{"compound": "Cu3Sn", "space_group": "P6_3/mmc", "method": "DFT-LDA", "volume [Å³ per atom]": 13.6, "experimental value": "Cu3Sn (Cmcm): volume 14.29 Å³/atom (293 K, diffraction)"}
{"compound": "WB", "space_group": "P2_1/m", "method": "hybrid DFT (HSE06)", "volume [Å³ per atom]": 10.3, "experimental value": "WB (I41/amd): volume 10.27 Å³/atom (diffraction)"}
{"compound": "B-Ta2O5", "system": "at a pressure of 6 GPa", "method": "r2SCAN+rVV10+SOC", "volume [Å³ per atom]": 11.3, "experimental value": "Ta2O5 (Pmmm) at ambient pressure: volume 12.73 Å³/atom (diffraction)"}
{"compound": "W2IrCu", "space_group": "I4/mmm", "method": "MS-B86bl", "volume [Å³ per atom]": 14.3}
{"compound": "CaPb2SnTe4", "space_group": "P2/m", "method": "DFT (PBEsol)", "volume [Å³ per atom]": 32.5}
{"compound": "Ru2NiAl3", "space_group": "P4/mmm", "method": "hybrid DFT (HSE06)", "volume [Å³ per atom]": 12.8}
{"compound": "NbNi2Al3", "space_group": "P4/mmm", "method": "DFT-LDA", "volume [Å³ per atom]": 13.0}
{"compound": "WZ InP", "system": "+1.5% strain applied along the [1-100] axis", "method": "DFT (r2SCAN)", "volume [Å³ per atom]": 25.9, "experimental value": "unstrained InP (F-43m): volume 25.03 Å³/atom (diffraction)"}